Crystal & Space group & Case & experimental value & Method & Result \\
\hline
titanium hafnium niobium carbide (Ti$_2$Hf$_3$Nb$_2$C$_7$) & Imm2, orthorhombic & (001)-plane biaxial strain: +1.5%, cell clamped out of plane & - & MACE-MPA-0 (machine-learned potential) & strain energy 10.46 meV per atom; direction-averaged in-plane stress σ$_{ip}$ (positive for tension) 9.360 GPa \\
potassium thallium chloride (KTlCl$_2$) & P-3m1, trigonal & using the KTlBr$_2$ cell parameters & - & PW91 & calculated smallest valence-to-conduction band gap at the same k-point 3.692 eV \\
ScGe$_2$SbSe$_5$ & P3m1, trigonal & - & - & PBE0 & calculated band gap 1.56 eV \\
CdCuO2 & R3m & -0.5% uniaxial strain along [0001] & - & WC & magnetic moment per atom 0.00 μB/atom \\
LaAlGe & I41md & - & volume 23.23 Å³/atom (diffraction) & DFT (r2SCAN) & volume 23.6 Å³/atom \\
Ti4ZnGeC2 & P-6m2 & +2% biaxial strain in the (10-10) plane & - & PET-MAD-S 1.6 (machine-learned potential) & strain energy 8.920 meV per atom; direction-averaged in-plane stress σ$_{ip}$ (positive for tension) 5.037 GPa \\
Pb-Sn compound PbSn & P6$_3$/mmc, hexagonal & - & - & DFT (PBE) & crystal density 8.150 g cm⁻³; mean NN distance 3.215 angstrom; unit-cell parameter a 4.608 angstrom; length of lattice vector c 7.222 angstrom; ⟨d⟩ from the Pb site to its 8 NNs 3.314 angstrom \\
Li2Ni2MnO6 & C2 & - & - & PBE+U & magnetic moment per atom 0.46 μB/atom \\